optB88-vdW predicts that elpasolite cesium silver indium chloride has an atomic volume of 29.0 Å^3/atom. In experiments on Cs2AgInCl6 (Fm-3m), the volume is 28.68 Å³/atom (213 K, diffraction).